| Crystal | Space group | System | Method | Result | expt. |
|---|---|---|---|---|---|
| monoclinic ZrTa3C2 | C2/m, no. 12 | - | SCAN | calculated energy band gap 0.0 eV | - |
| HfAuAg4 | F-43m | - | SCAN | mean density of states in a window of roughly ±0.2 eV centred on EF 0.509 states/eV per atom | - |
| tetragonal BaAgZn6 | P4/mmm, no. 123 | - | SOGGA | mean atomic volume 20 Å³ per atom | - |
| C12H16CdN2O8 | C2/m | - | r²SCAN+D3(BJ)-ATM | calculated energy band gap 3.7 eV | - |
| rhombohedral BeCu4S5 | R3m, no. 160 | -1% biaxial strain in the (11-20) plane | MACE-MPA-0 (machine-learned potential) | strain-induced change in total energy 1.347 meV/atom; mean in-plane stress (negative in compression) -1.253 GPa | - |
| hexagonal LaCo4B | P6/mmm, no. 191 | spins ferromagnetic | DFT-r2SCAN | magnetization M 0.6 μB/atom | LaCo4B (CeCo4B type, P6/mmm): saturation moment per atom = 0.533 μB |
| triclinic In4Hf2GeO12 | P1, no. 1 | on the lattice of In4Hf2SnO12 | DFT-HSE06 | calculated direct band gap 3.741 eV | - |
| epsilon-Co | P4132, no. 213 | -4.5% biaxial strain in the (110) plane | EAM (force field) | mean atomic volume 11 Å³ per atom | unstrained Co (Fm-3m): volume = 11.13 Å³/atom (diffraction) |
| trigonal MgZn5Se2Te4 | P3m1, no. 156 | +2.4% biaxial strain in the (0001) plane | DFT-PBEsol | calculated energy band gap 0.8 eV | - |
| hexagonal Sc3Pd2In4 | P-6, no. 174 | - | AM05 | formation enthalpy -0.7 eV atom⁻¹ | - |
| trigonal TiMo2Si3C6 | P3m1, no. 156 | - | DFT-PBEsol | formation enthalpy 0.1 eV atom⁻¹ | - |
| orthorhombic SnClI | Pnma, no. 62 | - | optB88-vdW | calculated direct band gap 2.405 eV | - |
| orthorhombic BTe | Fmm2, no. 42 | +1.12% shear strain between [010] and [100] | r²SCAN+rVV10 | strain-induced change in total energy 0.131 meV/atom; shear component of the stress tensor 0.173 GPa | - |
| orthorhombic CSe2 | Cmce, no. 64 | at 4 GPa | HISS | calculated energy band gap 1.8 eV | - |
| Sr2CrNbO6 | C2/m | spins alternating (010) planes | DFT-HSE06 | calculated energy band gap 3.2 eV | Sr2CrNbO6 (Fm-3m): band gap = 2.36 eV (diffuse reflectance) |
| monoclinic K2Mn2STeSe | Cm, no. 8 | - | DFT-PBEsol | mean atomic volume 28 Å³ per atom | - |
| tetragonal Ti2MoRh | P4/mmm, no. 123 | P4/mmm order with 33% unlike pairs | DFT-PBEsol | calculated energy band gap 0.0 eV | - |
| Co2NiIn2 | R3m | - | DFT-r2SCAN | mean atomic volume 15 Å³ per atom | - |
| GaBN2 | Aem2 | at 2 GPa | r²SCAN+rVV10 | longest B bond length in the first coordination shell 1.467 Å; ΔV/V -4.000 % | - |
| trigonal InAlW2O8 | P-3m1, no. 164 | - | MACE-MPA-0 (machine-learned potential) | mean atomic volume 17 Å³ per atom | - |
| tetragonal Pb3O4 | P42/mbc, no. 135 | -2% biaxial strain in the (100) plane | SevenNet-0 (machine-learned potential) | mean atomic volume 20 Å³ per atom | unstrained Pb3O4 (P42/mbc): volume = 18.20 Å³/atom (293 K, diffraction) |
| orthorhombic CO2 | Pnma, no. 62 | at 1.5 GPa | rev-vdW-DF2 | mean atomic volume 13 Å³ per atom | CO2 (Pa-3) at ambient pressure: volume = 14.82 Å³/atom (150 K, diffraction) |
| orthorhombic Cr2B | - | +3.6% biaxial strain in the (001) plane | SevenNet-l3i5 (machine-learned potential) | mean atomic volume 10 Å³ per atom | unstrained Cr2B (I4/mcm): volume = 9.67 Å³/atom (diffraction) |
| LaAgZn2 | Fm-3m | - | PET-OMat-S (machine-learned potential) | formation enthalpy -0.3 eV atom⁻¹ | - |